DFT results

formula; symmetry; system; method; remark; result; measured
Fe1 Si3; P2_1/m; (010) surface plane, spin polarization neglected; r2SCAN; -; surface energy 1.61 J/m2; -
MoO2Cl2; Cc; -; r2SCAN; -; "shear modulus 9 GPa; Young's modulus 23 GPa"; -
Ba7PbMn6O20; Cm; -; r²SCAN+U; the magnetic order is undecided; "largest atomic moment 2.54 μB; magnetisation 0.00 T; lead of parallel spins over the best other order -15 meV per magnetic atom"; -
K3Sb7O9S3; P63; -; perturbation theory (r²SCAN); -; electronic permittivity, as AMSET was given it 4.7; -
B15 Be1 Cr1 Dy4 Mn3; Pm; -; r2SCAN; 4f moments left out; net moment 0.00 μB/atom; -
ordered BeSnAs1.5P0.5; C2; -; r2SCAN; -; energy of formation -0.26 eV/atom; -
sulvanite-type copper vanadium telluride; -; temperature: 300; r²SCAN+rVV10; -; lattice thermal conductivity along c at 300 K by the Boltzmann equation in r2SCAN 6.91 W/(m K); -
O6 Sc1 Ta3; P6_322; -; HSE06; -; energy of formation -2.80 eV/atom; -
In4 Sb3; R-3m; -; r2SCAN; -; "root-mean-square Fermi velocity 8.23 10⁵ m/s; plasma frequency along a 5.57 eV; plasma frequency along b 5.57 eV; plasma frequency along c 5.47 eV"; -
BeWO4; F-43m; -; HSE06; -; "computed least direct gap 6.62 eV; computed band gap with spin-orbit coupling 6.27 eV"; -
ordered Cd0.5Zn0.5Sb0.5As0.5; P2_1/c; -; derived from AMSET without the carriers' screening of phonons (r²SCAN's bands fitted to HSE06's, with spin-orbit coupling), and from the phonons' Boltzmann equation (r²SCAN); -; peak figure of merit with holes at 600 K for the lattice scaled from 300 K 1.10; -
Al3BS6; Pc; -; r2SCAN; -; "density 2.34 g/cm³; cohesive energy 4.47 eV/atom"; -
Pd3AgH4; Pbam; -; r2SCAN; -; volume 9.7 Å³/atom; -
VO2 (vanadium dioxide); Pbcn; (021) surface plane; r2SCAN; -; work function 5.67 eV; VO2 (P21/c): work function 4.81 eV
Ag1 In5 Se8; P-42m; -; r²SCAN+rVV10; -; volume 28.3 Å³/atom; volume 27.86 Å³/atom (diffraction)
orthorhombic cadmium titanate; Pnma; -; TASK; -; computed excess of the least direct gap over the band gap in TASK 0.00 eV; -
KUS2; R-3m; -; the free ion's multiplets; -; free f ion's effective moment at 300 K 3.8 μB; -
Al1 As1 Ge2 Si2; P3m1; -; r2SCAN; -; "density 3.84 g/cm³; energy above competing phases 42 meV/atom; cohesive energy 4.09 eV/atom"; -
matlockite-type lead fluorobromide; -; (001) surface plane; r2SCAN; -; surface energy 0.09 J/m2; -
Al1 Co2 Si2; P3m1; -; r2SCAN; -; net moment 0.00 μB/atom; -
Ag2 Ba1 Ge1 S4; I-42m; -; r2SCAN; -; volume 23.7 Å³/atom; volume 23.36 Å³/atom (diffraction)
Co1 Ge1 O4 Pb1; P6_3; temperature: 300; Boltzmann equation in r²SCAN+U; without scattering by spins; "mean lattice thermal conductivity at 300 K by the Boltzmann equation in r2SCAN+U 0.91 W/(m K); lattice thermal conductivity in its worst direction at 300 K by the Boltzmann equation in r2SCAN+U 0.83 W/(m K); ratio of the best direction's lattice thermal conductivity to the worst's at 300 K by the Boltzmann equation in r2SCAN+U 1.14"; -
Sr2Al3; Fdd2; (011) surface; r2SCAN; -; surface energy 0.73 J/m2; -
Al6 As10 Ga3 Li1 Sn1; R3m; -; r2SCAN; -; bulk modulus 62 GPa; -